Simulation summary

Within rev-vdW-DF2, a neutral Sb vacancy in ScGe2SbTe5 (P3m1) (36-atom cell, from the pure elements) (remark: doubtful) is found to have an E<sub>f</sub> of 1.25 eV. Within HSE06@PBE, zinc blende SnC(110) (F-43m, no. 216) (7.1 Å layer with hydrogen surface passivation) is found to have an IP of 5.03 eV. An isolated sheet of InGaSSe (R3m, no. 160) (2L) was studied in HSE06@PBE (remark: doubtful), where its IP equals 5.73 eV. An isolated sheet of BaFI was studied in r2SCAN meta-GGA, where its E<sub>vac</sub> − E<sub>CBM</sub> equals 2.27 eV. A Zr dopant on a W site (Zr<sub>W</sub>) in NbWCN (Pmm2, no. 25) (biaxially strained by -4.5% in the ordered crystal's own (010) plane, 1 out of 8) was studied in DFT (PBEsol), where its substitution energy E<sub>sub</sub> equals -0.51 eV. A neutral Te monovacancy (V<sub>Te</sub>) (6-fold site) in In<sub>3</sub>Te<sub>4</sub> (R-3m, no. 166) (Te-rich case, periodic cell with 28 atoms) was studied in PBE+D3(BJ), where its E<sub>f</sub> equals 1.69 eV. Within DFT (PBE), a neutral C monovacancy (V<sub>C</sub>) (site 3 of 3) in Si<sub>4</sub>GeC<sub>3</sub> (Cm, no. 8) (32-atom simulation cell, with respect to the elemental phases) (remark: doubtful) is found to have an E<sub>f</sub> of 0.82 eV. ordered Ga<sub>0.5</sub>Al<sub>0.5</sub>P(11-20) (P3m1, no. 156) (t<sub>film</sub> = 7.6 Å) was studied in DFT-LDA, where its IP equals 5.85 eV. A neutral Cu monovacancy (V<sub>Cu</sub>) in L11 PtCu (R-3m, no. 166) (simulation box of 32 atoms) was studied in DFT (PBEsol), where its mean radial shift ⟨Δr⟩ of the defect's first neighbours (negative if inward) equals -0.020 Å and its largest host-atom relaxation distance equals 0.024 Å. Within DFT (PBE), a neutral Cu monovacancy (V<sub>Cu</sub>) in RbLiCu<sub>2</sub>Te<sub>2</sub> (P-3m1, no. 164) (24-atom simulation cell, with respect to the elemental phases) is found to have an E<sub>f</sub> of -0.20 eV. Within DFT (PBE), NiCuAl<sub>3</sub>(11-20) (P3m1, no. 156) (t<sub>film</sub> = 6.1 Å) is found to have a density of states N(E) averaged over approximately E<sub>F</sub> ± 0.2 eV of 0.359 states/eV per atom. Within DFT-LDA, a Cl dopant on a P site (Cl<sub>P</sub>) in LiFeP (P4/nmm, no. 129) (1 out of 8) is found to have a density of states N(E) averaged over approximately E<sub>F</sub> ± 0.4 eV of 0.419 states/eV per atom. An isolated sheet of Sc<sub>2</sub>Te<sub>3</sub> was studied in PW91, where its calculated widest gap in the density of states around E<sub>F</sub> equals 0.435 eV and its calculated HOMO-LUMO energy gap ΔE<sub>HL</sub> equals 0.435 eV. Sc<sub>3</sub>Y<sub>2</sub>InAl<sub>3</sub>N<sub>9</sub> (P31m, no. 157) was studied in DFT (PBEsol), where its volume equals 11.1 Å3/atom. Within revPBE, a neutral S interstitial in In2SeS (P-6m2) (32-atom cell, from the pure elements) (remark: doubtful: it includes the strain energy of another functional's geometry) is found to have an E<sub>f</sub> of 0.52 eV. Within PBE+D3(BJ), Zr replacing Hf (ZrHf) (site 2 of 4) in Hf2SSeTe2 (P3m1) (1/12 substitution) is found to have a substitution energy E<sub>sub</sub> of -0.19 eV. An isolated sheet of ordered In<sub>0.5</sub>Ga<sub>0.5</sub>Se (P6<sub>3</sub>mc, no. 186) (4L) was studied in HSE06@PBE, where its calculated VBM–CBM gap equals 1.17 eV. In the lab, TaSe2 (P63/mmc) shows a work function of 5.5 eV (film, 4 layers, in-situ ultraviolet photoemission). A sheet of TaSe2 (P63/mmc) (1 layer) was studied in PBE+D3(BJ), where its work function Φ equals 5.35 eV. Within r2SCAN meta-GGA, VNbC<sub>2</sub>(11-20) (P-6m2, no. 187) (t<sub>film</sub> = 7.6 Å) is found to have a work function Φ of 3.80 eV. When ZnO (P63mc) is measured, the ionisation energy is 7.82 eV (photothreshold). rock salt ZnO(110) (t<sub>film</sub> = 6.1 Å) was studied in PW91, where its IP equals 5.30 eV. ZnGeO<sub>3</sub> (C2/c, no. 15) was studied in DFT (PBEsol), where its ΔH<sub>f</sub> equals -1.61 eV/atom. ordered GeS<sub>0.5</sub>Te<sub>0.5</sub>(010) (Cm, no. 8) (t<sub>film</sub> = 11.9 Å) was studied in TPSS, where its E<sub>vac</sub> − E<sub>CBM</sub> equals 4.03 eV. An As dopant on a C site (As<sub>C</sub>) (site 4 of 4) in SnSi<sub>5</sub>C<sub>4</sub>Ge<sub>2</sub> (P3m1, no. 156) (1 out of 12) was studied in DFT-LDA (remark: doubtful: it includes the strain energy of another functional's geometry), where its substitution energy E<sub>sub</sub> equals 0.24 eV. A sheet of V2MoReS8 was studied in rev-vdW-DF2, where its ΔE<sub>mix</sub> vs. isostructural 2D Mo<sub>3</sub>ReS<sub>8</sub> and 2D V<sub>3</sub>ReS<sub>8</sub> equals -29.80 meV/atom. A (110)-oriented film of WSi<sub>2</sub> (approximately 9 Å thick) was studied in DFT (PBEsol), where its work function Φ equals 4.42 eV. Within DFT (PBE), InGaAsSb(11-20) (R3m, no. 160) (t<sub>film</sub> = 6.6 Å) is found to have a surface energy σ of 0.46 J/m². As measured, ScP (Fm-3m) has a volume of 18.74 Å³/atom (diffraction). Within r2SCAN meta-GGA, rock-salt ScP (Fm-3m) is found to have a volume of 18.9 Å3/atom. The (110) surface of Sc2PtZn (Fm-3m) (9.3 Å film) was studied in DFT (PBE), where its work function Φ equals 3.65 eV. Within DFT (PBE), a Pb dopant on a Sr site (Pb<sub>Sr</sub>) in Sr<sub>2</sub>ZrSnO<sub>6</sub> (I4/m, no. 87) (1 out of 6) (remark: doubtful: it includes the strain energy of another functional's geometry) is found to have a substitution energy E<sub>sub</sub> of 4.39 eV. Experiment gives SnSe (Pnma) a formation enthalpy of -21.5 kcal/mol (298 K). rock salt SnSe was studied in DFT (PBEsol), where its ΔH<sub>f</sub> equals -0.44 eV/atom. Within HSE06 hybrid DFT, HfTiSn<sub>2</sub>O<sub>8</sub> (P3m1, no. 156) is found to have a calculated VBM–CBM gap of 5.44 eV. ordered Hf<sub>0.5</sub>Ti<sub>0.5</sub>O<sub>2</sub>(001) (P-42<sub>1</sub>m, no. 113) (t<sub>film</sub> = 18.5 Å) was studied in HSEsol, where its IP equals 6.01 eV.